DFT results

crystal	symmetry	case	theory	bulk modulus K [GPa]	experimental value
C15 TaV₂	-	single point on the r2SCAN geometry	RPA	193	bulk modulus = 200 GPa (C15, at low temperatures)
scheelite-type BaWO₄	-	-	r2SCAN0	65	bulk modulus = 57 GPa
Fe₂As	P4/nmm, tetragonal	-	r2SCAN, Reuss's bound, as under hydrostatic pressure	109	bulk modulus = 168.6 GPa (high-pressure synchrotron X-ray diffraction)
Nb₂SnC MAX phase	-	-	r2SCAN+rVV10	176	bulk modulus = 180 GPa (MAX phase)
B1 RbBr	-	-	r2SCAN0	14	bulk modulus = 13 GPa (NaCl structure, 298 K, adiabatic)
C15 YAl₂	-	-	DFT (PBE)	80	bulk modulus = 80 GPa
hexagonal La₂O₃	P3̄m1, trigonal	-	PBE0, Reuss's bound, as under hydrostatic pressure	118	bulk modulus = 113 GPa (A-type hexagonal)
Ta₄AlC₃ MAX phase	-	-	vdW-DF3-opt2	243	bulk modulus = 261 GPa (high-pressure X-ray diffraction)